Computed values

Sn$_{2}$InCuAg$_{4}$ (space group No. 6), -2% (010) biaxial strain by PBE -> volume 20 Å³/atom
AuInAg$_{6}$S$_{4}$ (space group No. 148) by PBEsol -> volume 19 Å³/atom
β-Si$_{3}$N$_{4}$ (space group No. 176), uniaxial [0001] strain of +2.4% by MACE-MPA-0 (machine-learned potential) -> volume 11 Å³/atom; vs expt.: unstrained Si3N4 (P63/m): volume 10.40 Å³/atom (295 K, diffraction)
YGdH$_{2}$O$_{4}$ (space group No. 6) by MACE-MPA-0 (machine-learned potential) -> volume 12 Å³/atom
Ga$_{2}$In$_{2}$PSbAs$_{2}$ (space group No. 5) by CHGNet 0.3.0 (machine-learned potential) -> volume 27 Å³/atom
CdGeAs2 (space group Pmm2) by PBEsol -> volume 25 Å³/atom
delafossite TaCuN$_{2}$, +2.4% (0001) biaxial strain by LAK -> volume 13 Å³/atom; vs expt.: unstrained TaCuN2 (R-3m): volume 12.38 Å³/atom (293 K, diffraction)
Sn$_{2}$ZrPb$_{3}$O$_{9}$ (space group No. 25) by PBE -> volume 15 Å³/atom
Cd$_{2}$SSe (space group No. 156) by PBEsol -> volume 26 Å³/atom
Ge$_{2}$SbScS$_{5}$ (space group No. 156) by rev-vdW-DF2 -> volume 21 Å³/atom
InCo$_{4}$Ge (space group No. 187) by SevenNet-l3i5 (machine-learned potential) -> volume 13 Å³/atom
WNbCN (space group No. 51) by PBE -> volume 11 Å³/atom
PtOS (space group Cmmm) by PBE -> volume 15 Å³/atom
CdGeN$_{2}$ (space group No. 160) by PBE+D3(BJ) -> volume 14 Å³/atom
Mn$_{2}$ZnTe$_{3}$ (space group No. 164) by SevenNet-l3i5 (machine-learned potential) (remark: doubtful: it relaxed to a cell whose proportions differ from the given one's by over 8%) -> volume 24 Å³/atom
SnSiO$_{4}$ (space group No. 44), 7.5 GPa by PET-MAD-S 1.6 (machine-learned potential) -> volume 17 Å³/atom
MgSn3Zn2O6 (space group P4mm) by r2SCAN+rVV10 -> volume 17 Å³/atom
CaCdF4 (space group P4/mmm), +0.8% biaxial strain in the (100) plane by LDA -> volume 13 Å³/atom
olivine MnLiPO$_{4}$, -2.4% (001) biaxial strain by PBE -> volume 11 Å³/atom; vs expt.: unstrained MnLiPO4 (Pnma): volume 10.81 Å³/atom (diffraction)
Sc$_{3}$InO$_{6}$ (space group No. 146) by PET-OMAD-S+D3(BJ) (machine-learned potential) -> volume 12 Å³/atom
Heusler Rh2MnSn (space group Fm-3m) by PBE -> volume 16 Å³/atom; vs expt.: volume 15.20 Å³/atom (diffraction)
InNi$_{2}$Zr$_{2}$ (space group No. 127) by PBE -> volume 17 Å³/atom
MoAg (space group P-6m2) by PBEsol -> volume 16 Å³/atom
cubic HfO$_{2}$ (space group No. 225) by PBE -> volume 11 Å³/atom; vs expt.: volume 11.15 Å³/atom (diffraction)
rock-salt AgF, uniaxial [001] strain of -2.4% by optB88-vdW -> volume 15 Å³/atom; vs expt.: unstrained AgF (Fm-3m): volume 14.89 Å³/atom (diffraction)
Sn2Ge3Se2Te3 (space group Cm), +3% biaxial strain in the (001) plane by PBEsol -> volume 28 Å³/atom
cinnabar-type HgSe (space group No. 154) by PET-OMat-S (machine-learned potential) -> volume 29 Å³/atom; vs expt.: HgSe (F-43m): volume 27.98 Å³/atom (diffraction)
In$_{2}$PSb (space group No. 115) by PBE -> volume 31 Å³/atom
Cu$_{3}$Ga (space group No. 221) by PBE -> volume 13 Å³/atom
Ti2MnFe (space group P4/mmm) by SevenNet-l3i5 (machine-learned potential) -> volume 13 Å³/atom
wurtzite ZnO by r2SCAN -> volume 12 Å³/atom; vs expt.: volume 11.90 Å³/atom (298 K, diffraction)
cubic SnBaO$_{3}$ (space group No. 221), +2% (111) biaxial strain by PET-OMAD-S (machine-learned potential) -> volume 14 Å³/atom; vs expt.: unstrained SnBaO3 (Pm-3m): volume 13.87 Å³/atom (diffraction)